Computed values

With r2SCAN+rVV10, we obtain for AlNbN2 (No. 194) an E_f of -1.5 eV atom⁻¹.

With r²SCAN, we obtain for ScInS2 (R-3m) an E_f of -1.5 eV atom⁻¹.

With r²SCAN, we obtain for KCuS2 (No. 63) a V/N of 29 Å3/atom.

With HSE, we obtain for potassium stannate (No. 36) a calculated bandgap energy of 3.9 eV.

With r²SCAN, we obtain for CsRbMoO4 (P-3m1) a crystallographic density D_x of 4.11 g/cm3, an energy above the convex hull of competing phases of 13 meV per atom and a cohesive energy (E_coh) of 4.90 eV atom⁻¹.

Calculations on Sr2BiNbO6 (No. 1) with r²SCAN yield an E_f of -2.7 eV atom⁻¹.

Calculations on K4H3(OH) (No. 8) with vdW-DF-cx yield a calculated smallest valence-to-conduction band separation at the same k-point of 3.87 eV.

Calculations on potassium fluoride (No. 225) with r²SCAN yield an ε_s of 5. As measured, it has a static permittivity of 5.5 (NaCl type, infrared reflectivity oscillator fit).

With r2SCAN, of the electrons alone, at long wavelengths, we obtain for NaSbBr2F4 (No. 84) a refractive index of 1.562 and a birefringence of 0.150.

Calculations on FrGaSi2O6 (No. 20) with PBE0 yield a bandgap calculated with the PBE0 hybrid functional of 6.78 eV.

Calculations on Sr4NiPdAg2 (No. 187) with r²SCAN yield a crystallographic density D_x of 4.45 g/cm3, a cohesive energy (E_coh) of 2.91 eV atom⁻¹ and a total density of states (TDOS) at E_F of 0.701 per eV per atom.

Calculations on Sr3Ge2O4Te3 (No. 160) with HSE yield a calculated bandgap energy of 2.3 eV.

Calculations on CsInSiS4 (No. 23) with r²SCAN yield a pressure dependence of the mean index of refraction d⟨n⟩/dP of 69.75 10⁻³ per GPa, a maximum M_2 (longitudinal acoustic mode) of 105.07 10⁻¹⁵ s³/kg and a maximum n⁷p²/(ρv) for Brillouin scattering of 980.8 10⁻⁹ m² s/kg.

With r²SCAN, we obtain for vanadium pentoxide (No. 19) a V/N of 13 Å3/atom. As measured, V2O5 (Pmmn) has a volume of 12.80 Å³/atom (292 K, diffraction).

Calculations on MgCuGa2 (No. 63) with r2SCAN, for the best-conducting or the mean polarisation (remark: above a zero of ε1 at 1.62 eV that is too damped to count) yield an energy of the lowest-lying plasmon mode for the most conducting or the mean polarization of 14.29 eV.

With HSE, we obtain for NaSnVO4 (Cmcm) a calculated bandgap energy of 2.8 eV.

Calculations on Hg3TaS2 (R3m) (wavelength: 633, thickness: 10) with r2SCAN, from the optical spectrum yield an intraband plasma frequency of 3.04 eV.

With r2SCAN+rVV10, averaged at 300 K, we obtain for NaCaIBr2 (No. 63) an average hole effective mass of 1.02 mₑ.

With r2SCAN+rVV10, we obtain for Rb3In2As3 (P-62m) a total magnetic moment per atom of 0.0 μB/atom.

With HSE06+D3, we obtain for KBaBi (No. 62) a calculated bandgap energy of 1.0 eV.

Calculations on LaTiO3F (No. 36) with r²SCAN yield a V/N of 13 Å3/atom.

Calculations on Fe4GaB4 (No. 71) with GGA-PBEsol yield a fully quasi-harmonic average linear thermal expansivity at 300 K using the PBEsol functional of 8.6 ×10⁻⁶ K⁻¹ and a fraction of the positive contribution to thermal expansion canceled by modes with negative Grüneisen parameters at 300 K (PBEsol) of 0.0 %.

With r²SCAN, we obtain for KCN2H (No. 8) a V/N of 16 Å3/atom.

Calculations on cesium tetrabromopalladate(II) (No. 123) with HSE yield a calculated smallest valence-to-conduction band separation at the same k-point of 2.82 eV.

Calculations on La2Ga2Te (No. 194) with PBEsol with the coupling to phonons yield a Sommerfeld coefficient of 3.32 mJ/(mol K²).

With r2SCAN+rVV10, we obtain for thorium oxycarbonate (No. 187) a total magnetic moment per atom of 0.0 μB/atom.

With r2SCAN+rVV10, we obtain for LiSr2CuAs2 (No. 187) an E_f of -1.1 eV atom⁻¹.

Calculations on KCuTiTe3 (No. 63) with r2SCAN+rVV10 yield a total magnetic moment per atom of 0.0 μB/atom.

Calculations on B20 rhenium monosilicide with r²SCAN yield a plasmonic figure of merit −ε′/ε″ at 633 nm of 0.00, a spectral reflectance at 633 nm of 39 %, a visible light transmission (VLT) at 10 nm film thickness of 27 %, a reflectance difference between polarizations at 633 nm of 0 points, a plasma frequency anisotropy ω_p,mid/ω_p,max along the principal axes of 1 and an avg. imaginary dielectric constant from band-to-band transitions (800–2500 nm) of 32.2.

Calculations on HfTcP (No. 62) with GGA-PBE yield a crystallographic density D_x of 10.99 g/cm3, an energy above the convex hull of competing phases of 78 meV per atom, a cohesive energy (E_coh) of 6.56 eV atom⁻¹ and a total density of states (TDOS) at E_F of 0.49 per eV per atom.

With r2SCAN+rVV10 with independent particles and HSE06's gap, we obtain for InTiO(PO4) (No. 33) a linear absorption coefficient at a wavelength of 589 nm of 0.00 per μm.

Calculations on Co3MnO4 (No. 65) with r2SCAN+U yield a crystallographic density D_x of 6.16 g/cm3 and an energy above the convex hull of competing phases of 12 meV per atom.